DFT results

Formula	Symmetry	System	Theory	Remark	Result	lab value
scandium sesquiselenide (Sc₂Se₃)	No. 70	(001) surface plane, 17.1 Å film	hybrid DFT (HSE06)	-	calculated band gap 1.7 eV	bulk Sc2Se3 (Fddd): band gap = 2.13 eV
La₂CoAg(010) surface	No. 11	11.1 Å film	mBEEF	doubtful: it includes the strain energy of another functional's geometry	surface energy 0.7 J/m²	-
HgZn5S5Se	P3m1	P substituting for S (site 5 of 5), 1 in 20	DFT (LDA)	doubtful: it includes the strain energy of another functional's geometry	substitution energy 2.3 eV	-
titanium(IV) oxide (TiO₂)	No. 152	O-site Cl, 1 in 18	HSEsol	-	calculated widest gap near the Fermi level 4.148 eV; calculated gap between filled and empty levels 0.412 eV; net spin moment of the cell 1 μB; largest spin moment on one atom 0.574 μB	undoped TiO2 (phase not stated): band gap = 3.2 eV (bulk)
CaNi2In2	I4/mmm	neutral Ca-on-In antisite, 25-atom cell	hybrid DFT (HSE06)	-	density of states within about 0.4 eV of the Fermi level 0.430 states/eV per atom	-
MnAl12	Im-3	Ag substituting for Mn, 1 in 4	DFT (LDA)	-	density of states within about 0.4 eV of the Fermi level 0.334 states/eV per atom	-
Be₂SnSiP₄(100) surface	No. 82	7.8 Å film	PET-OMat-S+D3(BJ) (machine-learned potential)	-	surface energy 1.4 J/m²	-
NbPd2	I4/mmm	(100) surface, 6.7 Å film	hybrid DFT (HSE06)	-	work function 4.3 eV	-
Fr₂TlAlF₆	No. 225	-	hybrid DFT (HSE06)	-	calculated smallest direct gap 6.925 eV	-
Sc4PdGa3	P4/mmm	-	hybrid DFT (HSE06)	-	density of states within about 0.2 eV of the Fermi level 0.315 states/eV per atom	-
ScNiSn	No. 216	-	PET-OMat-S (machine-learned potential)	-	volume 20 Å³ per atom	ScNiSn (Pnma): volume = 18.03 Å³/atom (diffraction)
FeVO4	I-4m2	Zr substituting for V, 1 in 4	DFT (r2SCAN)	doubtful: the cell isn't fully relaxed	substitution energy 0.3 eV	-
VNbCSn	No. 187	-	hybrid DFT (HSE06)	doubtful: it includes the strain energy of another functional's geometry	formation energy -0.5 eV per atom	-
RuCo₂CuAl₄(100) surface	No. 139	9.8 Å film	r2SCAN+rVV10	-	magnetic moment 0.2 μB per atom	-
CdZnS₂	-	thin (110)-oriented layer, about 10 Å thick ({21-30} on the underlying hexagonal axes), with Se for the outermost S	HISS	-	calculated smallest direct gap 2.931 eV	-
ScZr₂Zn₆(101̄0) surface	No. 191	12.8 Å film	DFT (LDA)	-	work function 4.6 eV	-